Hf3S5Se (Cm, #8), freestanding sheet, number of layers: 1
functional: r²SCAN+D3(BJ)
valence band maximum below the vacuum level: 6.42 eV

Bi2Te3 (R-3m), sheet, 2 layers
functional: r²SCAN+rVV10
valence band maximum below the vacuum level: 5.12 eV
measured: Bi2Te3 (R-3m): ionisation energy 5.3 eV (photoemission threshold)

chalcostibite-type copper antimony diselenide, (0 1 0)-oriented surface, slab thickness = 6.1 Å
functional: DFT-PBEsol
valence band maximum below the vacuum level: 4.76 eV
measured: CuSbSe2 (Pnma): ionisation energy 4.88 eV (hydrazine solution-processed film)

Mo3Se2S4, freestanding sheet
functional: vdW-DF2
valence band maximum below the vacuum level: 5.94 eV

SnGeSeTe (R3m, #160), (11-20)-oriented surface, slab thickness = 19.1 Å
functional: r²SCAN+rVV10
valence band maximum below the vacuum level: 4.79 eV

Al2PAs (R3m, #160), (11-20)-oriented surface, slab thickness = 4.0 Å
functional: DFT (LDA)
valence band maximum below the vacuum level: 5.97 eV

GeCr2SiSe6, sheet
functional: DFT-PBE
valence band maximum below the vacuum level: 5.65 eV

ZrTiSe2Te2, freestanding sheet
functional: DFT-r2SCAN
remark: doubtful
valence band maximum below the vacuum level: 5.06 eV

YLuO3 (P3m1, #156), (11-20)-oriented surface, slab thickness = 3.6 Å
functional: DFT-PBE
valence band maximum below the vacuum level: 4.72 eV

rutile germanium dioxide (P42/mnm, #136), (1 0 0)-oriented surface, slab thickness = 13.3 Å
functional: PBE+D3(BJ)
valence band maximum below the vacuum level: 8.29 eV

rutile titanium dioxide, (1 0 0)-oriented surface, slab thickness = 11.6 Å
functional: DFT (LDA)
valence band maximum below the vacuum level: 7.94 eV
measured: TiO2 (P42/mnm): ionisation energy 8 eV ((110) face)

2H-WSSe (P63mc), sheet, 4 layers
functional: DFT-PBE
remark: doubtful
valence band maximum below the vacuum level: 5.65 eV

tin dioxide (I-4, #82), (1 0 0)-oriented surface, slab thickness = 10.0 Å
functional: DFT-r2SCAN
valence band maximum below the vacuum level: 8.30 eV
measured: SnO2 (P42/mnm): ionisation energy 7.9 eV

ScAlN2 (P3m1), (11-20) surface, 10.0 Å film
functional: revPBE
valence band maximum below the vacuum level: 4.12 eV

SnGe (Pmm2, #25), (1 0 0)-oriented surface, H-passivated thin film, t = 11.0 Å
functional: DFT-PBE
valence band maximum below the vacuum level: 4.46 eV

Al3P2As (I-4m2, #119), (1 0 0)-oriented surface, slab thickness = 5.9 Å
functional: vdW-DF-C09
valence band maximum below the vacuum level: 5.42 eV

Mg5CdO6 (C2/m), (100) surface, 9.2 Å film
functional: PBE+D3
valence band maximum below the vacuum level: 4.55 eV

WMoO6 (Pmn21, #31), freestanding sheet, number of layers: 1
functional: DFT (LDA)
remark: doubtful
valence band maximum below the vacuum level: 8.11 eV

boron nitride (Fmm2, #42), freestanding sheet, 2 ML
functional: HSE06@PBE
valence band maximum below the vacuum level: 6.55 eV

Zn2NCl (R3m, #160), freestanding sheet, number of layers: 1
functional: PBE+D3(BJ)
remark: doubtful
valence band maximum below the vacuum level: 4.04 eV

HfSn2S4Se2 (Cm, #8), freestanding sheet, 2 ML
functional: DFT (LDA)
remark: doubtful
valence band maximum below the vacuum level: 6.52 eV

Cu2InScO4 (P-3m1, #164), (11-20)-oriented surface, slab thickness = 6.5 Å
functional: DFT-PBEsol
valence band maximum below the vacuum level: 4.58 eV

beta-gallium oxide (C2/m, #12), (1 0 0)-oriented surface, slab thickness = 12.1 Å
functional: DFT-r2SCAN
valence band maximum below the vacuum level: 7.39 eV

monoclinic sodium nickel oxide, (1 0 0)-oriented surface, slab thickness = 5.0 Å
functional: DFT-r2SCAN
remark: doubtful: the cells may differ in a second way, such as a distortion that only some of them made, so their differences needn't come from the stated change
valence band maximum below the vacuum level: 6.39 eV

Tl2CdSnTe4 (I-42m), (100) surface, 4.3 Å film
functional: r²SCAN+rVV10
valence band maximum below the vacuum level: 5.40 eV

In6TeSe3S2, freestanding sheet
functional: DFT-PBE
remark: doubtful
valence band maximum below the vacuum level: 6.09 eV

6H-ZnS (P63mc), (10-10) surface, 10.9 Å film
functional: DFT (LDA)
valence band maximum below the vacuum level: 5.10 eV
measured: ZnS (phase not stated): ionisation energy 7.5 eV

InAlN2 (Pmn21, #31), (1 0 0)-oriented surface, slab thickness = 8.2 Å
functional: DFT (LDA)
valence band maximum below the vacuum level: 5.72 eV

In2AlGaP4 (Cm, #8), (0 1 0)-oriented surface, slab thickness = 6.1 Å
functional: PBE0@PBE
valence band maximum below the vacuum level: 6.18 eV

B3 magnesium oxide, (1 1 0)-oriented surface, slab thickness = 9.6 Å
functional: HSE06@PBE
valence band maximum below the vacuum level: 6.89 eV
measured: MgO (Fm-3m): ionisation energy 6.7 eV (MIES)

SnCd2Se2Te (P3m1), (11-20) surface, 8.4 Å film
functional: DFT-PBEsol
valence band maximum below the vacuum level: 4.44 eV

MgZnO2 (P4/mmm, #123), (1 1 0)-oriented surface, slab thickness = 4.2 Å
functional: HSE06@PBE
valence band maximum below the vacuum level: 5.91 eV